Simulation summary

compound; space group; method; volume [Å³/atom]; expt.
Yb5Cu2Cd; I4/mcm; r2SCAN meta-GGA; 26; -
theta-Ni2Si; -; r2SCAN meta-GGA; 11; volume 10.22 Å³/atom (diffraction)
InBi5; Cmmm; r²SCAN+rVV10; 31; -
MgIrGa2; Cmcm; r2SCAN meta-GGA; 17; -
Pr3Pt3Sb4; I-43d; r2SCAN meta-GGA; 25; -
Nb2NiGe2; C2/m; r2SCAN meta-GGA; 15; -
ScHTe; P-6m2; r2SCAN meta-GGA; 17; -
YMgCu2; Fm-3m; r2SCAN meta-GGA; 18; -
Sr2PdNpO6; C2/m; r2SCAN meta-GGA; 15; -
Ba2CaUO6; C2/m; r2SCAN meta-GGA; 16; -
C10H8Br2CdCl2N2; P2_1/c; r²SCAN+rVV10; 13; -
La2ZnGa; P4/mmm; r2SCAN meta-GGA; 27; -
Mg2MnWO6; R3; r²SCAN+U; 11; -
CuAu-ordered GaSb0.5As0.5; -; r²SCAN+rVV10; 25; -
Ba2ScMg2Bi4; C2/m; r²SCAN+rVV10; 32; -
Rb2SiH4; P2_1/m; r2SCAN meta-GGA; 22; -
Tl4VCl6; P4/mnc; r²SCAN+U+rVV10; 28; -
Np2NCl3; C2/m; r²SCAN+U; 25; -
Li3Ce2USe6; C2/m; r2SCAN meta-GGA; 25; -
PbY2NpO8; Cmmm; r2SCAN meta-GGA; 15; -
Sc5Ru6Al; Immm; r2SCAN meta-GGA; 16; -
KNa2SmI6; R3; r²SCAN+rVV10; 41; -
spinel CuFeRh4S8; F-43m; r2SCAN meta-GGA; 17; -
La4ScZn; P4/mmm; r2SCAN meta-GGA; 32; -